First-principles data

crystal; symmetry; system; method; remark; result; expt.
SrMgAuSi2; F222; -; HSE12+SOC; -; atomic volume 20.3 Å³ per atom; -
LiOsF₆; R-3, #148; -; HSE06; -; total magnetic moment per atom 0.38 μB per atom; -
ordered InAs₀.₅P₀.₅; Cm, #8; -; r2SCANh; -; computed E_g 1.07 eV; -
HfZr₄Ag; P4/mmm, #123; -; HISS+SOC; -; computed E_g 0.00 eV; -
pyrochlore Sc₂Si₂O₇; -; -2% (111) biaxial strain; r2SCAN+D3(BJ)-ATM; -; "minimum optical phonon frequency ω_min at the Γ point (imaginary modes negative) -25.77 cm-1; orientationally averaged electronic relative permittivity ε_r,∞ 4.088; isotropically averaged refractive index n(λ → ∞) 2.022; optical birefringence (extraordinary minus ordinary) 0.004"; unstrained Sc2Si2O7 (thortveitite, C2/m): refractive index = 1.793 (single crystal, at 589 nm, middle principal value)
ordered Ga₀.₄Al₀.₆As; I-4m2, #119; -; PBEsol; -; atomic volume 22.8 Å³ per atom; -
Cs3KTe2; P-4m2; -; r²SCAN; -; atomic volume 56.9 Å³ per atom; -
Sr₂AlO₃H; I4mm, #107; -3% (110) biaxial strain; r²SCAN; -; ⟨σ_∥⟩ (tension positive) -8.673 GPa; -
LiAg₂Ga₃O₆; C2/m, #12; -; PBEsol+D3(BJ); -; atomic volume 11.4 Å³ per atom; -
Tl₂PbI₃Cl; Cm, #8; -; AM05; -; formation enthalpy -0.77 eV atom⁻¹; -
Pb3Sn2SeTe4; I4mm; -; r2SCAN+rVV10; -; atomic volume 32.3 Å³ per atom; -
Cs2AgF3; Immm; -; PET-MAD-S 1.6 (machine-learned potential); -; atomic volume 22.2 Å³ per atom; -
Mg2Si; Fm-3m; +2% biaxial strain in the (110) plane; WC; -; "total energy per atom referenced to zero strain 6.496 meV/atom; ⟨σ_∥⟩ (tension positive) 2.416 GPa"; -
KAg₃ZrSe₄; P-43m, #215; -; LDA; -; atomic volume 27.9 Å³ per atom; -
B₂CSe; I-42d, #122; -; r²SCAN; without LO-TO splitting; highest-frequency Γ mode without LO–TO splitting 966 cm-1; -
antiperovskite Mn4N; Pm-3m; -; rev-vdW-DF2; -; "D(E) averaged from about 0.4 eV below to about 0.4 eV above E_F 1.335 states/eV per atom; spin polarization near the Fermi level 16.29 %; maximum local spin moment 3.616 μB"; ordered moment = 0.9 μB (perovskite type, for Mn, Mn(f) site, antiparallel to Mn(e))
PbCO2Cl; C2/m; +2% biaxial strain in the (010) plane, other dimensions held; PBEsol; -; "minimum optical phonon frequency ω_min at the Γ point (imaginary modes negative) 33.35 cm-1; orientationally averaged electronic relative permittivity ε_r,∞ 4.532; isotropically averaged refractive index n(λ → ∞) 2.129"; -
ordered ScSe₀.₅S₀.₅; R3m, #160; -; r²SCAN; -; D(E) averaged from about 0.4 eV below to about 0.4 eV above E_F 0.325 states/eV per atom; -
ordered HgS₀.₇₅Te₀.₂₅; Amm2, #38; -; PET-MAD-S 1.6 (machine-learned potential); -; atomic volume 28.4 Å³ per atom; -
Li₂Ga₂SeS₃; C2, #5; -; PBEsol; -; "orientationally averaged electronic relative permittivity ε_r,∞ 5.293; isotropically averaged refractive index n(λ → ∞) 2.301"; -
SnAs3; Pmm2; -; MACE-MPA-0 (machine-learned potential); doubtful: it relaxed to a cell whose proportions differ from the given one's by over 8%; minimum optical phonon frequency ω_min at the Γ point (imaginary modes negative) -107.7 cm-1; -
CuInSO; C2/m, #12; -; r²SCAN; -; m_e* 0.30 m0; -
Mn4CP; I422; -; PBEsol; -; bulk modulus B 298 GPa; -
La₂Ti₂O₇; C2/m, #12; -; AM05; -; atomic volume 16.4 Å³ per atom; La2Ti2O7 (P21): volume = 12.65 Å³/atom (diffraction)
NbPb2CGe2; I-4m2; -; PBEsol; -; "crystal density 8.245 g cm⁻³; avg. NN distance r_NN 2.413 angstrom; cell length a 3.419 angstrom; cell parameter along the c axis 22.90 angstrom; average of the 4 shortest interatomic distances from the Nb site 2.582 angstrom"; -
VMoP2; Pmm2; 1 + 1 superlattice; r2SCAN+rVV10; -; formation enthalpy -0.82 eV atom⁻¹; -
ordered In₀.₇₅Al₀.₂₅Bi; Pm, #6; constrained to the In₃AlSb₄ lattice; r²SCAN; without LO-TO splitting; highest-frequency Γ mode without LO–TO splitting 304 cm-1; -
LaAgO₃; Ama2, #40; -; PBEsol; without LO-TO splitting; highest-frequency Γ mode without LO–TO splitting 614 cm-1; -
BaIr₂B₂; Fddd, #70; -; r2SCAN+SOC; -; atomic volume 16.1 Å³ per atom; -
LuAuO₂; P6₃/mmc, #194; -; SevenNet-l3i5 (machine-learned potential); -; minimum optical phonon frequency ω_min at the Γ point (imaginary modes negative) 23.89 cm-1; -
IrNiSn₄; P4/mmm, #123; -; PBEsol; -; "D(E) averaged from about 0.2 eV below to about 0.2 eV above E_F 0.340 states/eV per atom; G_H 40.81 GPa; VRH Young's modulus 109.1 GPa; single-crystal elastic constant C11 161.5 GPa; single-crystal elastic constant C12 90.42 GPa; single-crystal elastic constant C13 80.08 GPa"; -
CsRbLi₂S₂; P4mm, #99; -; PET-MAD-S 1.6 (machine-learned potential); -; bulk modulus B 22 GPa; -